Q: What does DFT (PBE) give for WC-type MoN (P-6m2)?
A: The mass density is 8.970 g/cm³, the ⟨dNN⟩ is 2.186 angstrom, the unit-cell edge length a is 2.871 angstrom, the c-axis length is 2.851 angstrom and the Mo-site bond length averaged over the 6 nearest neighbours is 2.186 angstrom.
In experiments on MoN (P-6m2), a = 2.87, c = 2.81 Å (Bh). In experiments on MoN (hexagonal), the density is 9.18 g/cm³ (theoretical density).

Q: What does DFT (PBEsol) give for W3Mo (P-1)?
A: The mass density is 17.23 g/cm³, the ⟨dNN⟩ is 2.724 angstrom, the unit-cell edge length a is 5.223 angstrom, the lattice parameter b is 5.223 angstrom and the c-axis length is 5.450 angstrom.

Task: estimate the DFT (LDA) result for Na2TaNbO6 (R3).
Answer: mass density 5.991 g/cm³, ⟨dNN⟩ 2.002 angstrom, unit-cell edge length a 5.428 angstrom, c-axis length 13.55 angstrom and Na-site bond length averaged over the 6 nearest neighbours 2.441 angstrom

Task: estimate the DFT (PBEsol) result for Ge5Sn (R32).
Answer: mass density 6.766 g/cm³, ⟨dNN⟩ 2.927 angstrom, unit-cell edge length a 5.218 angstrom, c-axis length 15.05 angstrom and Ge-site bond length averaged over the 12 nearest neighbours 3.034 angstrom

Q: What does DFT (PBE) give for ilmenite-type manganese metastannate?
A: The mass density is 5.927 g/cm³, the ⟨dNN⟩ is 2.086 angstrom, the unit-cell edge length a is 5.419 angstrom, the c-axis length is 14.65 angstrom and the Sn-site bond length averaged over the 6 nearest neighbours is 2.117 angstrom.
In the lab, it shows a = 5.359, c = 14.505 Å (diffraction).

Q: What does DFT (PBEsol) give for zinc telluride (ZnTe) (P6222)?
A: The mass density is 6.371 g/cm³, the ⟨dNN⟩ is 2.664 angstrom, the unit-cell edge length a is 4.266 angstrom, the c-axis length is 9.575 angstrom and the Zn-site bond length averaged over the 4 nearest neighbours is 2.664 angstrom.
In the lab, ZnTe (zincblende, F-43m) shows a density of 5.7 g/cm³.

Q: What does DFT (PBE) give for the aluminum bismuth iron oxide AlBiFe2O6 (R3)?
A: The mass density is 6.530 g/cm³, the ⟨dNN⟩ is 1.982 angstrom, the unit-cell edge length a is 5.258 angstrom, the c-axis length is 14.13 angstrom and the Al-site bond length averaged over the 6 nearest neighbours is 1.961 angstrom.

Task: estimate the DFT (PBEsol) result for NaAuSe (P4/nmm).
Answer: mass density 7.907 g/cm³, ⟨dNN⟩ 2.857 angstrom, unit-cell edge length a 4.153 angstrom, c-axis length 7.282 angstrom and Au-site bond length averaged over the 4 nearest neighbours 2.792 angstrom

Q: What does DFT (PBEsol) give for magnesium germanium diphosphide (MgGeP2) (I-42d)?
A: The mass density is 3.010 g/cm³, the ⟨dNN⟩ is 2.380 angstrom, the unit-cell edge length a is 5.767 angstrom, the c-axis length is 10.54 angstrom and the Mg-site bond length averaged over the 4 nearest neighbours is 2.535 angstrom.
When MgGeP2 (sphalerite, F-43m) is measured, the density is 2.92 g/cm³ (298 K, X-ray).

Q: What does DFT (PBE) give for tungsten silicide (WSi2) (P6/mmm)?
A: The mass density is 9.414 g/cm³, the ⟨dNN⟩ is 2.536 angstrom, the unit-cell edge length a is 4.343 angstrom, the c-axis length is 2.592 angstrom and the minimum distance from W to any other atom is 2.592 angstrom.
In experiments on WSi2 (C11b, I4/mmm), the density is 9870 kg/m³.

Task: estimate the DFT (PBE) result for Co2GeSi (P21).
Answer: mass density 7.787 g/cm³, ⟨dNN⟩ 2.340 angstrom, unit-cell edge length a 4.528 angstrom, lattice parameter b 4.531 angstrom, c-axis length 4.544 angstrom and interaxial angle β in the conventional cell 90.63 °

Task: estimate the DFT (PBE) result for Li2NiP2O7 (Imma).
Answer: mass density 2.751 g/cm³, ⟨dNN⟩ 1.644 angstrom, unit-cell edge length a 6.467 angstrom, lattice parameter b 13.04 angstrom, c-axis length 7.057 angstrom and Ni-site bond length averaged over the 4 nearest neighbours 1.900 angstrom